First-principles data

With HSE06 hybrid DFT, we obtain for AlRhF6 [#148] (ε = +3% along [1-100], all other strain components zero) a theoretical band gap of 4.26 eV.
With HSEsol, we obtain for Cu2O [#63] a theoretical band gap of 2.00 eV. In the lab, Cu2O (phase not stated) shows a band gap of 2.0 eV (direct, approximate value).
With DFT (PBEsol), we obtain for Cu2CdGeSe2S2 [#1] (remark: doubtful: the gap is so narrow that the bands may be crossed or inverted) a theoretical band gap of 0.12 eV.
Calculations on ordered HgS0.6Se0.4 [#160] with HSE06 hybrid DFT yield a theoretical band gap of 0.00 eV.
Calculations on HfZrCB [#123] with OFR2 yield a theoretical band gap of 0.00 eV.
Calculations on Ba8CuAu3 [#12] with HSEsol+SOC yield a theoretical band gap of 0.00 eV.
With HSE06 hybrid DFT, we obtain for V3Cr2W7 [#71] ((100) in-plane biaxial strain of +2.4%) a theoretical band gap of 0.00 eV.
With DD-RSH-CAM+SOC, we obtain for zincblende CdTe (-0.8% strain applied along the [110] axis) a theoretical band gap of 1.49 eV. Experimentally, unstrained CdTe (F-43m) has a band gap of 1.44 eV.
Calculations on BeZn3S4 [P-43m] with HSE06 hybrid DFT yield a theoretical band gap of 4.02 eV.
Calculations on Cu3O [#162] with HSE12 (remark: doubtful) yield a theoretical band gap of 0.48 eV.
With DFT-LDA, we obtain for Li5Ni [#189] (constrained to the Li5Pd lattice) a theoretical band gap of 0.00 eV.
Calculations on In2GaP3 [#156] with r2SCAN meta-GGA yield a theoretical band gap of 0.93 eV.